Task: estimate the r2SCAN result for the Ti3N2S(10-10) surface [P6_3/mmc, no. 194].
Answer: work function 3.49 eV

Task: estimate the r2SCAN result for FeAuSe2 [Pna2_1, no. 33].
Answer: volume 23.7 A^3/atom

Q: What does r2SCAN give for the Ni3Nb7O20(001) surface [P-1, no. 2]?
A: The specific surface energy is 1.23 J m⁻².

Q: What does r2SCAN+rVV10 give for hafnium trisulphide [P2_1/m, no. 11]?
A: The total magnetic moment per atom is 0.00 μ_B/atom.

Task: estimate the r2SCAN+rVV10 result for the Rb3Sc8S12(001) surface [P2/m, no. 10].
Answer: work function 1.11 eV

In experiments on Y5Mo2O12 (C2/m), the volume is 13.10 Å³/atom (diffraction).
Q: What does r2SCAN give for Y5Mo2O12 [C2/m]?
A: The volume is 13.2 A^3/atom.

Q: What does r2SCAN give for the Ti3O(11-22) surface [P-31c, no. 163]?
A: The specific surface energy is 1.96 J m⁻².

Q: What does r2SCAN give for Ca2MgRe3 [P63/mmc]?
A: The volume is 19.4 A^3/atom.

Task: estimate the LDA result for Hf3ZrO6 [Cmm2].
Answer: crystal density 11.31 g/cc, energy relative to the most stable decomposition products 28 meV atom⁻¹ and DOS at the Fermi level 0.15 per eV per atom

Task: estimate the r2SCAN+rVV10 result for InAlAs2 [Pna2_1, no. 33].
Answer: total magnetic moment per atom 0.00 μ_B/atom

Q: What does r2SCAN give for Ca3Si2B15 [Cmmm, no. 65]?
A: The rigidity modulus is 78 GPa and the tensile modulus is 196 GPa.

Q: What does r2SCAN+rVV10 give for NdCuCl4 [I4_1/a, no. 88]?
A: The rigidity modulus is 19 GPa and the tensile modulus is 52 GPa.

Q: What does HSE06 give for In2Se5 [C2, no. 5]?
A: The theoretical min. direct gap is 2.01 eV and the theoretical band gap in the presence of spin-orbit coupling is 1.83 eV.

Q: What does r2SCAN give for the VRu3Ir2(110) surface [Cmcm, no. 63]?
A: The work function is 4.96 eV.

Task: estimate the G₀W₀@r2SCAN (with r2SCAN's spin-orbit coupling added) result for MgZn3Se4 [P-43m, no. 215].
Answer: theoretical spin-orbit-corrected G0W0 minimum direct gap 2.94 eV and theoretical minimum direct gap minus fundamental gap from G0W0 with spin-orbit coupling 0.00 eV

In the lab, SrRuO3 (orthorhombic perovskite, Pnma) shows a saturation magnetisation of 0.201 T (low-temperature value). In the lab, SrRuO3 (perovskite, Pnma) shows an ordered moment of 1.4 μB (for Ru, neutron diffraction).
Q: What does r2SCAN give for monostrontium ruthenate [C222_1, no. 20]?
A: The maximum local moment m_max is 0.87 μ_B, the μ_0M_s is 0.00 T, the magnitude of the spin polarization at the Fermi level is 0.00 % and the energetic preference for ferromagnetism over the lowest-lying alternative ordering is -37 meV per magnetic atom.

Task: estimate the r2SCAN result for La2GeSi [P2_1/m, no. 11].
Answer: volume 26.5 A^3/atom

Task: estimate the HSE06 result for Sr7Al2Se9 [P312].
Answer: theoretical energy gap 2.59 eV

Q: What does r2SCAN give for YPbSnGe [Cmcm, no. 63]?
A: The total magnetic moment per atom is 0.00 μ_B/atom.

Q: What does r2SCAN give for the Cu9Pb2Sn8(0001) surface [P-3m1, no. 164] (slab: large)?
A: The r²SCAN adsorption energy of H is 0.21 eV.

Task: estimate the r2SCAN result for LiNb14O15 [Pmmm, no. 47].
Answer: formation energy per atom -2.21 eV atom⁻¹

Task: estimate the r2SCAN+D4 result for Nb2S [P4/nmm, no. 129].
Answer: exfoliation energy per unit area 33.0 meV/Å^2 and exfoliation energy per unit area without the van der Waals term 14.0 meV/Å^2

Q: What does r2SCAN+rVV10 give for the MgRhSb(101) surface [Pnma, no. 62]?
A: The specific surface energy is 1.09 J m⁻².

Task: estimate the r2SCAN+rVV10 result for PdPt3Sn4S4 [Pca2_1, no. 29].
Answer: formation energy per atom -0.65 eV atom⁻¹

Task: estimate the r2SCAN+rVV10 result for HfTi2O6 [I41/amd].
Answer: total magnetic moment per atom 0.00 μ_B/atom

Task: estimate the r2SCAN result for OsSiAsP [Pnma, no. 62].
Answer: K0 171 GPa

Task: estimate the HSE06 result for Li2Ga2Ge2Si10Se2S [P-3m1, no. 164].
Answer: theoretical min. direct gap 1.29 eV

Q: What does r2SCAN give for Sc6Ta3C8Br [P-3m1, no. 164]?
A: The formation energy per atom is -0.87 eV atom⁻¹.

Q: What does r2SCAN give for PdPtGe2 [P21/m]?
A: The formation energy per atom is -0.46 eV atom⁻¹.

Task: estimate the r2SCAN result for TaPt5Be [P4/mmm, no. 123].
Answer: K0 249 GPa

Task: estimate the r2SCAN result for LaTa4O12 [Im-3m, no. 229].
Answer: rigidity modulus 117 GPa and tensile modulus 297 GPa

Task: estimate the r2SCAN+rVV10 result for the Rb2Ag2TeS(001) surface [Pmma, no. 51].
Answer: ionisation energy I at the semilocal level 1.98 eV and semilocal EA 0.81 eV